crystal	space group	system	theory	remark	result	observed
monoclinic Co2GeSiTi2	Pm, No. 6	Pm order with 58% unlike pairs	r2SCAN meta-GGA	-	calculated density 6.599 g/cm3; mean nearest-neighbour distance 2.391 angstrom; unit-cell edge length a 6.152 angstrom; cell parameter along the b axis 3.735 angstrom; lattice parameter c 13.77 angstrom; ∠(a, c) of the conventional cell 90.01 degrees	-
orthorhombic Ge2Ni4Si2Zr3	Immm, No. 71	+1% biaxial strain in the (010) plane	r2SCAN meta-GGA	-	longest Si bond length in the first coordination shell 2.368 angstrom; ε_⊥ (normal to the (010) plane) -0.701 %	-
monoclinic Co2Ni5Pd5	C2/m, No. 12	-	r2SCAN meta-GGA	-	theoretical energy band gap 0.00 eV	-
Mg3HgS4	Pmm2	-	PET-OMat-S (machine-learned potential)	-	formation energy per atom -1.09 eV/atom	-
orthorhombic pentafluorophenylsilver	Cmcm, No. 63	-	PET-MAD-S 1.6+D3(BJ) (machine-learned potential)	-	average volume per atom 12.8 A^3/atom	volume 13.15 Å³/atom (173 K, diffraction)
rhombohedral Ga6InN7	R3m, No. 160	-	PET-OMAD-S+D3(BJ) (machine-learned potential)	-	formation energy per atom -0.55 eV/atom	-
rhombohedral Hg7Se5Te2	R3m, No. 160	-	PET-OMAD-S (machine-learned potential)	-	single-crystal elastic constant C44 10.35 GPa; Poisson's ratio (Voigt–Reuss–Hill average) 0.379; v_L (polycrystal) 2.787 km s⁻¹; polycrystalline transverse sound velocity 1.230 km s⁻¹; θ_D from the mean sound velocity 132.4 K	-
hexagonal Ni3Sb	P6_3/mmc, No. 194	at 15 GPa	MS1	-	average volume per atom 11.6 A^3/atom	Ni3Sb (Pmmn) at ambient pressure: volume 13.02 Å³/atom (diffraction)
hexagonal Pb3Pd2	P6_3/mmc, No. 194	-	DFT (PBEsol)	-	calculated density 11.80 g/cm3; mean nearest-neighbour distance 2.804 angstrom; unit-cell edge length a 4.508 angstrom; lattice parameter c 13.34 angstrom; first-shell ⟨d⟩ at the Pb site 2.982 angstrom	-
orthorhombic C2HCl5	Pnma, No. 62	at 2 GPa	HSE06+D3	-	longest C bond length in the first coordination shell 1.539 angstrom; dilatation ΔV/V -16.44 %	-
triclinic C6H2B2Cl2S4	P-1, No. 2	at 2 GPa	r2SCAN+D3(BJ)	-	average volume per atom 15.1 A^3/atom	-
tetragonal Ge3InIr4Mg2	P-4m2, No. 115	-	mBEEF	doubtful	electronic DOS in a window of about ±0.2 eV centered on the Fermi energy 0.297 states/eV per atom	-
Cd3BeS2Te2	Pm	-1.5% biaxial strain in the (001) plane	DFT (PBEsol)	-	harmonic mean of the directional hole effective masses 0.222 m_0; energy relative to the unstrained structure 3.794 meV/atom; average in-plane normal stress (+ tensile, − compressive) -1.423 GPa	-
tetragonal RhSn5U	P4/mmm, No. 123	-	PET-OMat-S (machine-learned potential)	-	single-crystal elastic constant C44 16.02 GPa; Poisson's ratio (Voigt–Reuss–Hill average) 0.357; v_L (polycrystal) 3.244 km s⁻¹; polycrystalline transverse sound velocity 1.531 km s⁻¹; θ_D from the mean sound velocity 178.2 K	-
Cu2SnTe3	Cc	Cc order	DFT (PBEsol)	-	average volume per atom 28.0 A^3/atom	-
tetragonal Ge2Os2Pu	I4/mmm, No. 139	-	MGGAC	-	net magnetic moment μ 1.07 μB/atom	-